{"compound": "Na2Nb4O11", "space_group": "Cm, monoclinic", "method": "G0W0@r2SCAN", "minimum direct G0W0 band gap (r2SCAN starting point) [eV]": 4.63, "Eg,dir − Eg (G0W0 on r2SCAN) [eV]": 1.04, "experiment": "Na2Nb4O11 (C2/c): band gap 3.6 eV (powder)"}
{"compound": "SrHgI", "space_group": "P4/nmm, tetragonal", "method": "r2SCAN+rVV10", "calculated density [g/cm3]": 6.72, "energy relative to the most stable decomposition products [meV per atom]": 139, "E_coh per atom [eV/atom]": 2.50, "electronic density of states at the Fermi level N(EF) [per eV per atom]": 0.38}
{"compound": "Lu4Os", "space_group": "I4/mmm", "method": "DFT-PBEsol", "calculated density [g/cm3]": 12.32, "electronic density of states at the Fermi level N(EF) [per eV per atom]": 0.86}
{"compound": "Ta3SnH2", "space_group": "P4_2/mmc, tetragonal", "method": "DFT-r2SCAN", "ΔEf [eV/atom]": -0.1}